First-principles data

crystal & space group & case & method & result & measured \\
\hline
In$_{2}$S$_{2}$Se & P$\bar{3}$m1, No. 164 & - & PBE+D3(BJ) & density 4.573 g/cm³; mean distance to the nearest neighbour 2.498 Å; lattice constant a 3.968 Å; lattice constant c 9.926 Å; mean distance from the In site to its 4 nearest neighbours 2.521 Å & - \\
Ca2LaGeP & P4mm & - & r²SCAN & density 3.230 g/cm³; mean distance to the nearest neighbour 2.804 Å; lattice constant a 4.862 Å; lattice constant c 7.019 Å; mean distance from the Ge site to its 5 nearest neighbours 2.780 Å & - \\
gold lead tin telluride Au$_{2}$PbSnTe$_{4}$ & I$\bar{4}$, No. 82 & - & GGA-PBEsol & density 7.283 g/cm³; mean distance to the nearest neighbour 2.777 Å; lattice constant a 6.493 Å; lattice constant c 13.31 Å; mean distance from the Au site to its 4 nearest neighbours 2.718 Å & - \\
Cs2NaInF6 & Fm-3m & - & GGA-PBE & density 4.612 g/cm³; mean distance to the nearest neighbour 2.370 Å; lattice constant a 9.067 Å; mean distance from the In site to its 6 nearest neighbours 2.125 Å & density = 4.87 g/cm³ (K2NaCrF6 type, X-ray density), a = 8.905 Å (diffraction) \\
CrLiSSe & R3m, No. 160 & - & GGA-PBE & density 4.086 g/cm³; mean distance to the nearest neighbour 2.499 Å; lattice constant a 3.608 Å; lattice constant c 18.38 Å; mean distance from the Li site to its 6 nearest neighbours 2.693 Å & - \\
W4S5Se3 & Cm & - & PBE+D3(BJ) & density 8.565 g/cm³; mean distance to the nearest neighbour 2.439 Å; lattice constant a 25.38 Å; lattice constant b 3.200 Å; lattice constant c 5.540 Å; β of the conventional cell 102.6 ° & - \\
D022 HfAl3 & I4/mmm & - & GGA-PBE & density 6.209 g/cm³; mean distance to the nearest neighbour 2.792 Å; lattice constant a 3.948 Å; lattice constant c 8.903 Å; mean distance from the Hf site to its 12 nearest neighbours 2.914 Å & a = 3.893, c = 8.925 Å (D022) \\
intermetallic MoVAl & I4mm, No. 107 & - & GGA-PBEsol & density 6.613 g/cm³; mean distance to the nearest neighbour 2.617 Å; lattice constant a 3.182 Å; lattice constant c 8.624 Å; mean distance from the V site to its 14 nearest neighbours 2.838 Å & - \\
tungsten molybdenum rhenium sulfide W$_{2}$MoReS$_{8}$ & Pm, No. 6 & - & PBE+D3(BJ) & density 7.097 g/cm³; mean distance to the nearest neighbour 2.404 Å; lattice constant a 5.665 Å; lattice constant b 3.176 Å; lattice constant c 11.86 Å; β of the conventional cell 96.44 ° & - \\
HfZr2GeO8 & P-4m2 & - & GGA-PBE & density 6.903 g/cm³; mean distance to the nearest neighbour 2.018 Å; lattice constant a 3.548 Å; lattice constant c 10.73 Å; mean distance from the Ge site to its 4 nearest neighbours 1.979 Å & - \\
ZrSiC2 & P3m1 & - & GGA-PBEsol & density 4.521 g/cm³; mean distance to the nearest neighbour 1.978 Å; lattice constant a 3.309 Å; lattice constant c 16.65 Å; mean distance from the Zr site to its 4 nearest neighbours 2.132 Å & - \\
SnAsO$_{3}$ & Fm$\bar{3}$m, No. 225 & - & GGA-PBEsol & density 6.585 g/cm³; mean distance to the nearest neighbour 2.073 Å; lattice constant a 7.870 Å; mean distance from the Sn site to its 12 nearest neighbours 2.784 Å & - \\
WO$_{2}$Cl & P4/mmm, No. 123 & - & DFT-LDA & density 6.155 g/cm³; mean distance to the nearest neighbour 2.010 Å; lattice constant a 3.771 Å; lattice constant c 4.768 Å; mean distance from the Cl site to its 2 nearest neighbours 2.384 Å & - \\
ordered GaSe$_{0.5}$S$_{0.5}$ & P3m1, No. 156 & P3m1 order with 0% unlike pairs & PBE+D3(BJ) & density 4.507 g/cm³; mean distance to the nearest neighbour 2.418 Å & - \\
hafnium tin oxide Hf$_{3}$SnO$_{8}$ & P$\bar{4}$3m, No. 215 & - & DFT-LDA & density 10.18 g/cm³; mean distance to the nearest neighbour 2.041 Å & - \\
ordered Ge$_{0.75}$Sn$_{0.25}$ & P$\bar{6}$m2, No. 187 & - & GGA-PBE & density 5.190 g/cm³; mean distance to the nearest neighbour 2.542 Å; lattice constant a 4.225 Å; lattice constant c 13.94 Å; mean distance from the Sn site to its 4 nearest neighbours 2.689 Å & - \\